{"compound": "CaSnF6", "space_group": "P312, no. 149", "method": "QSGW", "calculated Eg [eV]": 12.05}
{"compound": "MgLu2TiO6", "space_group": "R-3, no. 148", "method": "DD-RSH-CAM+SOC", "calculated Eg [eV]": 6.63}
{"compound": "AgInS2 (silver indium sulfide)", "space_group": "P3m1, no. 156", "method": "DD-RSH-CAM", "calculated Eg [eV]": 1.77, "measured": "AgInS2 (chalcopyrite, I-42d): band gap = 1.91 eV (300 K, direct, unpolarised light, photoconductivity)"}
{"compound": "ordered Cd0.2Zn0.8Se", "space_group": "R3m, no. 160", "system": "(0001) in-plane biaxial strain of -2.25%", "method": "HSE06 hybrid DFT", "calculated Eg [eV]": 1.84, "measured": "Cd0.2Zn0.8Se (alloy, zincblende, F-43m): band gap = 2.37 eV (film, 300 K, spectroscopic ellipsometry)"}
{"compound": "ordered Sn0.25Si0.75", "space_group": "Pmma, no. 51", "system": "uniaxial [001] strain of -2%", "method": "HSE06 hybrid DFT", "calculated Eg [eV]": 0.00}
{"compound": "Cu2O", "space_group": "Pn-3m", "system": "+4.5% shear strain between [110] and [001]", "method": "HSE06 hybrid DFT", "calculated Eg [eV]": 1.91, "measured": "unstrained Cu2O (cuprite, Pn-3m): band gap = 2.17 eV"}
{"compound": "PdPtF6", "space_group": "R-3, no. 148", "system": "uniaxial [0001] strain of -1%", "method": "DFT (PBEsol)", "calculated Eg [eV]": 0.00}
{"compound": "La2Te2S", "space_group": "R-3m", "method": "DSH", "calculated Eg [eV]": 1.84}